DFT results

1. chalcopyrite AgInSe2 (space group I-42d): GGA-PBEsol energy of formation -0.37 eV/atom; vs experiment: formation enthalpy -241.8 kJ/mol
2. PbSrGe2O6 (space group P4/mmm): r²SCAN (remark: without LO-TO splitting) top optical phonon 693 cm-1
3. Ga4TeSe2S (space group P3m1): PBE+D3(BJ) bulk modulus 31 GPa
4. CrNiP8 (space group P-31c): GGA-PBE volume 14.1 Å³/atom
5. rock salt CsCl, -1% [111] uniaxial strain: GGA-PBEsol lattice constant a 6.895 Å, density 3.412 g/cm³, mean distance to the nearest neighbour 3.448 Å, shortest distance from Cs to its first shell of neighbours 3.448 Å, longest distance from Cs to its first shell of neighbours 3.448 Å, mean transverse strain 0.384 %; vs experiment: unstrained CsCl (halite type, Fm-3m): density 3.23 g/cm³ (high-temperature phase); unstrained CsCl (β (B1, rock-salt), Fm-3m): a = 7.11 Å (high-temperature phase, above 730 K)
6. Sc2Ga3AlN6 (space group P2/m): SevenNet-l3i5 (machine-learned potential) bulk modulus 216 GPa
7. Sn2CO6 (space group C222): PBEsol+D3(BJ) energy of formation -1.12 eV/atom
8. B1 InSb: SevenNet-l3i5 (machine-learned potential) shear modulus (Hill average) 14.37 GPa, Young's modulus (Hill average) 39.28 GPa, elastic constant C11 93.04 GPa, elastic constant C12 26.91 GPa, elastic constant C44 7.59 GPa; vs experiment: InSb (F-43m): shear modulus 23 GPa (isotropic average); InSb (zincblende, F-43m): Young's modulus 61.9 GPa (isotropic polycrystal average)
9. Nb2Cr2CN (space group P4mm): r²SCAN density of states within about 0.2 eV of the Fermi level 0.408 states/eV per atom
10. BaSrTi2O6 (space group P4/mmm): PW91 calculated smallest direct gap 1.832 eV; vs experiment: BaSrTi2O6 (alloy, Pm-3m): smallest direct gap 3.96 eV (film, optical transmittance)
11. Ba3SnTi2O9 (space group P4/mmm), -1.6% [001] uniaxial strain: GGA-PBE calculated smallest direct gap 1.948 eV
12. YRh3C (space group Pm-3m), +3% [111] uniaxial strain: PET-OMAD-S (machine-learned potential) (remark: without LO-TO splitting) top optical phonon 360 cm-1
13. SbVO4 (space group I-4m2): PBEsol+U (remark: not the ground state) net moment 0.33 μB/atom
14. Sn2ZnSeTe2 (space group P3m1): rSCAN calculated band gap 0.37 eV
15. ordered Sn0.5Ge0.5S2 (space group P-3m1), lattice fixed to that of SnGeSe4: HSE calculated band gap 1.46 eV
16. Gd2CuO4 (space group I4/mmm), -1.5% uniaxial strain along [001], other dimensions held: GGA-PBE largest spin moment on one atom 6.767 μB, energy relative to the unstrained cell 2.401 meV/atom, uniaxial stress, positive in tension -3.530 GPa
17. BaCu2O2 (space group I41/amd): mBJ calculated band gap 1.62 eV
18. Ruddlesden-Popper Sr2TiO4, +1.5% (100) biaxial strain: GGA-PBEsol lowest optical phonon at the zone centre (negative if imaginary) 65.44 cm⁻¹
19. VTe2, isolated sheet: vdW-DF net moment 0.43 μB/atom
20. Mn3Co3S8 (space group R-3m), +2.4% (0001) biaxial strain: LDA density of states within about 0.4 eV of the Fermi level 0.698 states/eV per atom, spin polarisation near the Fermi level 4.90 %, largest spin moment on one atom 2.699 μB
21. SrGa2 (space group P6/mmm), lattice fixed to that of CaGa2: GGA-PBEsol mean distance to the nearest neighbour 2.725 Å, mean distance from the Sr site to its 12 nearest neighbours 3.194 Å
22. NaLaRu2O6 (space group P4/mmm): GGA-PBEsol net moment 0.06 μB/atom
23. CaCo2Zn9 (space group P6/mmm), ε_biax = -3.6% in the (0001) plane, all other strains zero: GGA-PBEsol energy relative to the unstrained cell 34.38 meV/atom, mean in-plane stress, positive in tension -11.03 GPa
24. trirutile MgTa2O6, +1.6% [001] uniaxial strain: SevenNet-0 (machine-learned potential) energy relative to the unstrained cell 2.344 meV/atom, uniaxial stress, positive in tension 3.989 GPa
25. Ga4ScAlN6 (space group Cm), -1.2% [001] uniaxial strain: r²SCAN energy relative to the unstrained cell 1.205 meV/atom, uniaxial stress, positive in tension -2.734 GPa
26. Ca2SrP2O8 (space group R-3m), +1.2% uniaxial strain along [0001]: PBEsol+D3(BJ) energy relative to the unstrained cell 1.102 meV/atom, uniaxial stress, positive in tension 2.544 GPa
27. LiNi6Ge4 (space group R-3m): GGA-PBE net moment 0.00 μB/atom
28. HfMoSe2Te2 (space group P-6m2): rev-vdW-DF2 calculated band gap 0.00 eV
29. TaNb2Se6, sheet: r²SCAN work function 5.10 eV
30. TaV2N3 (space group P-6m2): GGA-PBE (remark: doubtful) density of states within about 0.2 eV of the Fermi level 0.129 states/eV per atom
31. Nb3Mo3Co7 (space group R3m): GGA-PBE energy of formation -0.14 eV/atom
32. ThB12 (space group Fm-3m), +2.4% (111) biaxial strain: WC density of states within about 0.4 eV of the Fermi level 0.138 states/eV per atom